Simulation summary

Q: What does rev-vdW-DF2 give for neutral interstitial copper in WMo3SSe7 (space group P3m1, trigonal) (supercell of 36 atoms)?
A: The calculated width of the largest electronic gap close to EF is 0.400 eV and the calculated energy gap between occupied and unoccupied states is 0.000 eV.

Q: What does HSE06 give for GeSiO4 (space group Cmmm, orthorhombic)?
A: The calculated width of the largest electronic gap close to EF is 4.706 eV and the calculated energy gap between occupied and unoccupied states is 4.706 eV.

Q: What does PBE give for lead-site bismuth in altaite (lead(II) telluride) (1 out of 16)?
A: The calculated width of the largest electronic gap close to EF is 0.646 eV and the calculated energy gap between occupied and unoccupied states is 0.000 eV.
In experiments on undoped PbTe (Fm-3m), the band gap is 0.3 eV (approximate).

Task: estimate the r²SCAN+D4 result for selenium-site bismuth (site 1 of 3) in CdZn5Se3Te3 (space group P3m1, trigonal) (1 out of 9).
Answer: calculated width of the largest electronic gap close to EF 0.790 eV and calculated energy gap between occupied and unoccupied states 0.000 eV

Q: What does PBE give for nitrogen-site carbon (next to 3 Si) in Hf3Si3N8 (space group R3, rhombohedral) (1 out of 16)?
A: The calculated width of the largest electronic gap close to EF is 1.477 eV and the calculated energy gap between occupied and unoccupied states is 1.032 eV.

Task: estimate the PBE result for a neutral O vacancy (3-fold site) in monoclinic HfO2 (space group P21/c) (24-atom cell).
Answer: calculated width of the largest electronic gap close to EF 2.738 eV and calculated energy gap between occupied and unoccupied states 1.026 eV
Experimentally, undoped HfO2 (monoclinic, P21/c) has a band gap of 5.8 eV.

Q: What does PBE+D3 give for RbNaH2O2 (space group Pm, monoclinic)?
A: The calculated width of the largest electronic gap close to EF is 2.518 eV and the calculated energy gap between occupied and unoccupied states is 2.518 eV.

Q: What does PBE give for neutral interstitial lithium in YSc2N3 (space group C2/m, monoclinic) (supercell of 24 atoms)?
A: The calculated width of the largest electronic gap close to EF is 0.250 eV and the calculated energy gap between occupied and unoccupied states is 0.000 eV.

Q: What does HSE03 give for N substituting for O (next to 3 Mg and 3 Zn) in Mg2ZnO3 (space group P-3m1) (under +3% of biaxial strain in the (0001) plane ({111} on the underlying cubic axes), 1 in 12)?
A: The calculated width of the largest electronic gap close to EF is 3.019 eV, the calculated energy gap between occupied and unoccupied states is 0.000 eV, the net spin magnetic moment per cell is 1 μB and the largest on-site spin moment is 0.466 μB.

Task: estimate the HSE06@PBE result for a neutral Si vacancy in α-cristobalite SiO2 (space group P41212) (24-atom cell).
Answer: calculated width of the largest electronic gap close to EF 3.748 eV, calculated energy gap between occupied and unoccupied states 2.123 eV, net spin magnetic moment per cell 4 μB and largest on-site spin moment 0.566 μB
Measurements on undoped SiO2 (α-quartz, P3121) find a band gap of 8.9 eV.

Task: estimate the PBEsol result for MgTi2P2O10 (space group P21/c, monoclinic).
Answer: calculated width of the largest electronic gap close to EF 3.244 eV and calculated energy gap between occupied and unoccupied states 3.244 eV
Measurements on MgTi2P2O10 (P21/c) find a band gap of 3.37 eV (powder, diffuse reflectance).

Task: estimate the PBE result for Sb substituting for S in a sheet of HfS2 (7.14% Sb) (remark: doubtful).
Answer: calculated width of the largest electronic gap close to EF 0.538 eV

Task: estimate the PBEsol result for indium-site tin (site 2 of 3) in In3Ga4P7 (space group P1, triclinic) (1 out of 6).
Answer: calculated width of the largest electronic gap close to EF 0.880 eV and calculated energy gap between occupied and unoccupied states 0.000 eV

Task: estimate the HSE06@PBE result for a neutral O interstitial in CaCN2 (space group R-3m) (32-atom cell).
Answer: calculated width of the largest electronic gap close to EF 4.192 eV and calculated energy gap between occupied and unoccupied states 4.192 eV

Q: What does HSE06 give for In3P2As (space group I-4m2, tetragonal)?
A: The calculated width of the largest electronic gap close to EF is 0.983 eV and the calculated energy gap between occupied and unoccupied states is 0.983 eV.

Q: What does LAK give for wurtzite zinc(II) sulfide (space group P63mc, hexagonal)?
A: The calculated width of the largest electronic gap close to EF is 3.082 eV and the calculated energy gap between occupied and unoccupied states is 3.082 eV.
As measured, it has a band gap of 3.91 eV (2H, 2 K, gap at Gamma).

Task: estimate the PBE result for NiZrF6 (space group Fm-3m, cubic).
Answer: calculated width of the largest electronic gap close to EF 2.209 eV and calculated energy gap between occupied and unoccupied states 1.677 eV

Q: What does PBE give for Y2ScAlN4 (space group R-3m, rhombohedral)?
A: The calculated width of the largest electronic gap close to EF is 0.313 eV and the calculated energy gap between occupied and unoccupied states is 0.313 eV.

Q: What does HSE06@PBE give for Al2O3 (space group R3m) (under -2% of biaxial strain in the (0001) plane)?
A: The calculated width of the largest electronic gap close to EF is 6.127 eV and the calculated energy gap between occupied and unoccupied states is 6.127 eV.
In experiments on unstrained Al2O3 (phase not stated), the band gap is 8.8 eV (direct).

Q: What does PBE+D3(BJ) give for molybdenum-site niobium in WMoS4 (space group P-6m2, hexagonal) ((0001)-oriented, in-plane biaxial strain of +3%, 1 of 4 sites doped) (remark: doubtful)?
A: The calculated width of the largest electronic gap close to EF is 0.394 eV.
Experimentally, undoped WMoS4 (alloy, P63/mmc) has a band gap of 1.4 eV (photoluminescence at ambient conditions).

Q: What does HSE06@PBE give for a neutral vacant sulfur site in a sheet of Sn2SeS3 (supercell of 36 atoms)?
A: The calculated width of the largest electronic gap close to EF is 1.082 eV and the calculated energy gap between occupied and unoccupied states is 1.082 eV.

Task: estimate the revTPSS result for Zn5S3Se2 (space group Cm, monoclinic).
Answer: calculated width of the largest electronic gap close to EF 1.692 eV and calculated energy gap between occupied and unoccupied states 1.692 eV

Task: estimate the HSE03 result for a neutral vacant oxygen site (next to 2 Hf) in HZO (space group P-4m2, tetragonal) (supercell of 24 atoms).
Answer: calculated width of the largest electronic gap close to EF 3.283 eV and calculated energy gap between occupied and unoccupied states 1.923 eV

Q: What does r2SCAN give for As substituting for Se in Sc4O3Se2S (space group C2) (1 in 8)?
A: The calculated width of the largest electronic gap close to EF is 0.619 eV and the calculated energy gap between occupied and unoccupied states is 0.000 eV.

Task: estimate the r²SCAN+D3(BJ) result for a neutral vacant arsenic site (site 5 of 5) in In6PAs5 (space group Cm, monoclinic) (supercell of 36 atoms).
Answer: calculated width of the largest electronic gap close to EF 0.459 eV and calculated energy gap between occupied and unoccupied states 0.000 eV

Q: What does r²SCAN+rVV10 give for oxygen-site nitrogen in niobium(V) oxychloride (space group P-421m, tetragonal) (25% N substitution) (remark: doubtful)?
A: The calculated width of the largest electronic gap close to EF is 1.140 eV.

Task: estimate the PBEsol result for a neutral F vacancy (site 1 of 4) in BaCuF4 (space group Cmc21) (24-atom cell).
Answer: calculated width of the largest electronic gap close to EF 2.151 eV and calculated energy gap between occupied and unoccupied states 0.188 eV

Task: estimate the HSE06@PBE result for PbZnSeTe (space group R3m).
Answer: calculated width of the largest electronic gap close to EF 0.979 eV and calculated energy gap between occupied and unoccupied states 0.979 eV

Task: estimate the HSE06@PBE result for arsenic-site phosphorus in LiAsSe2 (space group C2/m, monoclinic) (1 out of 8).
Answer: calculated width of the largest electronic gap close to EF 0.790 eV and calculated energy gap between occupied and unoccupied states 0.790 eV
Experiment gives undoped LiAsSe2 (Cc) a band gap of 1.11 eV (powder).

Q: What does PBEsol give for titanium-site hafnium (site 1 of 2) in TiSi2C3 (space group P3m1, trigonal) (1 out of 8)?
A: The calculated width of the largest electronic gap close to EF is 1.080 eV and the calculated energy gap between occupied and unoccupied states is 1.080 eV.

Q: What does PBE give for neutral antisite yttrium on the indium sublattice in YSc2InN4 (space group P2/m, monoclinic) (supercell of 32 atoms)?
A: The calculated width of the largest electronic gap close to EF is 0.655 eV and the calculated energy gap between occupied and unoccupied states is 0.655 eV.

Task: estimate the r2SCAN result for neutral antisite arsenic on the thallium sublattice in thallium arsenic selenide (space group R3m, rhombohedral) (supercell of 28 atoms).
Answer: calculated width of the largest electronic gap close to EF 0.543 eV and calculated energy gap between occupied and unoccupied states 0.218 eV
Measurements on undoped Tl3AsSe3 (R3m) find a band gap of 1.3 eV.